First-principles data

CuHg(SeO3)2 in P21/c | RPBE (remark: it relaxed far from the starting structure) | atomic volume: 23.1 Å³ per atom; vs measured: volume = 14.51 Å³/atom (293 K, diffraction)
BaSrTi2O6 in Fm-3m | hybrid DFT (HSE06) | lattice constant a: 7.875 Å
AlSb in F-43m | r2SCAN+D4 (remark: without LO-TO splitting) | ω_max(Γ): 318 cm^-1; vs measured: highest zone-centre phonon = 319 cm⁻¹ (infrared reststrahlen reflectivity)
WOCl4 in I4 | vdW-DF3-opt2 | ΔEf: -1.39 eV per atom; vs measured: formation enthalpy = -671 kJ/mol, or -1.16 eV/atom (298 K)